DFT results

ordered Hf0.4Ti0.6N in Immm, #71, under biaxial strain of +1.5% in the (010) plane
functional: PET-OMAD-S (machine-learned potential)
volume: 10.5 Å³/atom

CaSrTi2O6 in P4mm, +3% biaxial strain in the (001) plane
functional: rigid-ion Morse (force field)
remark: doubtful
volume: 12.1 Å³/atom

Fe2Co3Ni3 in Pmc21, #26
functional: PBEsol
volume: 10.5 Å³/atom

CdHgAsCl in P3m1, #156
functional: optB88-vdW
volume: 31.5 Å³/atom

shandite-type Ni3Sn2S2 in R-3m
functional: PET-OMat-S (machine-learned potential)
volume: 16.6 Å³/atom
experiment: volume 16.25 Å³/atom (diffraction)

WRuIr2O8 in Cmmm, #65, under biaxial strain of -1% in the (100) plane
functional: r2SCAN
volume: 10.8 Å³/atom

MgZnO2 in Pmn21
functional: PBEsol
volume: 12.4 Å³/atom

pyrophanite (MnTiO3) in R-3
functional: PBE+U
volume: 11.5 Å³/atom
experiment: volume 10.89 Å³/atom (diffraction)

CdZnSn2O6 in R3, +1% biaxial strain in the (0001) plane
functional: SevenNet-0 (machine-learned potential)
volume: 12.8 Å³/atom

3R-MoSe2 in R3m, #160
functional: LDA
volume: 19.3 Å³/atom

ordered Ta3Ge0.5Si0.5 in Pm-3, #200, under biaxial strain of -2% in the (001) plane
functional: PBEsol
volume: 16.1 Å³/atom

Y2Pt2BiSb in R3m, #160
functional: PET-OMat-S (machine-learned potential)
volume: 24.8 Å³/atom

InBAsSb in Pm
functional: PBEsol
volume: 22.6 Å³/atom

AgInV2O6 in P4/mmm, at 16 GPa
functional: PET-OMat-S (machine-learned potential)
volume: 10.6 Å³/atom

ZnTiRh2 in Fm-3m
functional: PET-OMAD-S (machine-learned potential)
volume: 13.6 Å³/atom

TaMn3Zn4 in Cmmm, #65, under biaxial strain of +0.75% in the (100) plane
functional: PET-OMat-S (machine-learned potential)
volume: 14.2 Å³/atom